Calculated properties

NiCu (Pm-3m) by r2SCAN+SOC → N(E) within ~0.2 eV of E_F 1.393 states/eV per atom, maximum site-projected spin moment 0.223 Bohr magnetons, max. abs. orbital moment on a single atom 0.032 Bohr magnetons
rock-salt YN, +1.5% uniaxial deformation along [001], cell otherwise fixed by HSE → calculated minimum direct energy gap 1.553 eV, E(ε) − E(0) 3.234 meV/atom, uniaxial stress σ (positive in tension) 4.587 GPa [lab value: unstrained YN (Fm-3m): smallest direct gap 1.45 eV (powder, optical absorption edge)]
Fe14CoPd (I4/mmm, No. 139) by GGA-PBEsol → D_calc 8.657 g/cm^3, mean distance to the closest neighbouring atom 2.429 angstrom, lattice parameter a 5.662 angstrom, c lattice constant 11.33 angstrom, average distance from the Pd site to its 8 nearest neighbors 2.516 angstrom
Mg4Sn2STe5 (P3m1, No. 156) by HSE → heat of formation -0.75 eV atom⁻¹
beta-PbO (Pbcm), -1.6% uniaxial strain along [001] by CAM-B3LYP → calculated minimum direct energy gap 6.294 eV [lab value: unstrained PbO (P4/nmm): smallest direct gap 2.84 eV (300 K, optical absorption)]
BaCoO2 (Cmme), -1.5% biaxial strain in the (010) plane by GGA-PBEsol → magnetic moment 0.00 Bohr magnetons per atom
Co2PdSe4 (P1, No. 1), ordered Cm structure by SOGGA (remark: doubtful: it includes the strain energy of another functional's geometry) → relative energy vs. C2/m ordering 36.12 meV/atom
BaBiSbO6 (P312, No. 149), in the BaBiAsO6 lattice by mBJ → calculated energy band gap 3.73 eV
C18H4F4N4Te4 (P-1, No. 2) by rVV10 → heat of formation -0.04 eV atom⁻¹
TaFeNi2 (I4/mmm, No. 139) by BEEF-vdW → heat of formation -0.21 eV atom⁻¹
WSi2 (Pnma, No. 62), biaxially strained by -0.8% in the (001) plane by GGA-PBEsol → V/N 13.9 Å³/atom [lab value: unstrained WSi2 (I4/mmm): volume 13.48 Å³/atom (diffraction)]
HfZrAg (I4mm, No. 107) by MACE-MPA-0 (machine-learned potential) → heat of formation -0.11 eV atom⁻¹
In5GaP5Sb (Pmm2, No. 25) by MACE-MPA-0 (machine-learned potential) → V/N 27.1 Å³/atom
CdSn3S4 (R-3m) by PET-OMAD-S (machine-learned potential) → heat of formation -0.48 eV atom⁻¹
MnC18N5H16O4 (P-1), +3% uniaxial strain along [001] by r2SCAN+rVV10 → lattice parameter a 6.156 angstrom, b 6.494 angstrom, c lattice constant 12.10 angstrom, D_calc 1.664 g/cm^3, mean distance to the closest neighbouring atom 1.176 angstrom, smallest first-neighbour distance of oxygen 1.310 angstrom
Mg2ZnSnO4 (C2/m) by r²SCAN (remark: doubtful: the result may have an error that comes from the set-up or the analysis) → optical reflectance for 589 nm light 12.79 %
MgVO3 (Cmcm, No. 63), biaxially strained by -2% in the (010) plane by DSH → calculated energy band gap 6.96 eV
Ca2AuCu4As3 (P-4m2, No. 115), biaxially strained by -1.2% in the (001) plane by r²SCAN → N(E) within ~0.2 eV of E_F 0.280 states/eV per atom, mean biaxial stress (tension positive) -1.266 GPa
GdNbO4 (C2/c) by PBEsol+U → maximum site-projected spin moment 6.847 Bohr magnetons
Nb5WC3N3 (P3m1, No. 156) by GGA-PBEsol → V/N 10.8 Å³/atom
TaPt6Pb (P4/mmm, No. 123) by GGA-PBEsol → min. optical phonon freq. at Γ (imag. as negative) 39.42 cm⁻¹
W2Ir3Pt3 (P-6m2, No. 187) by SevenNet-l3i5 (machine-learned potential) → V/N 15.2 Å³/atom
Sn3S2Se2Te2 (P3m1, No. 156) by LDA → N(E) within ~0.2 eV of E_F 0.267 states/eV per atom
CdHg4Se2Te3 (I-4m2, No. 119) by LDA → min. optical phonon freq. at Γ (imag. as negative) 18.07 cm⁻¹
Ba2NiO3F (P4/nmm, No. 129) by PET-OMat-S (machine-learned potential) → bulk modulus K 77 GPa
BaCoSn3 (I4mm), +3.6% shear strain between [110] and [001] by OFR2 → N(E) within ~0.2 eV of E_F 0.532 states/eV per atom
LaMnSiN (P4/nmm, No. 129) by r²SCAN (remark: doubtful) → elastic modulus C44 81.18 GPa, local orbital moment on the most magnetic species 0.015 Bohr magnetons, Hill-averaged Poisson ratio 0.257, longitudinal sound velocity v_l (polycrystalline) 5.712 km/s, S-wave velocity of the polycrystalline material 3.269 km/s, θ_D from the mean sound velocity 429.6 K
FeSn4 (P4/mcc, No. 124), biaxially strained by +0.5% in the (001) plane by r²SCAN (remark: doubtful) → N(E) within ~0.2 eV of E_F 0.427 states/eV per atom, E(ε) − E(0) 0.701 meV/atom, mean biaxial stress (tension positive) 0.985 GPa
YFe2NiGa4 (R-3m, No. 166) by LDA (remark: doubtful: it includes the strain energy of another functional's geometry) → heat of formation -0.26 eV atom⁻¹
CSe2 (P42/mnm), at 2 GPa, started as P42/mnm by SOGGA11-X → calculated energy band gap 4.10 eV
Cr2B (Fddd), +4.5% uniaxial strain along [100] by r²SCAN (remark: doubtful: the average over energy may be far from the value at the Fermi level itself, and can even change the other way) → N(E) within ~0.4 eV of E_F 0.766 states/eV per atom
Mo2O2ICl7 (P1, No. 1), P = 2 GPa by M06-SX → calculated energy band gap 1.42 eV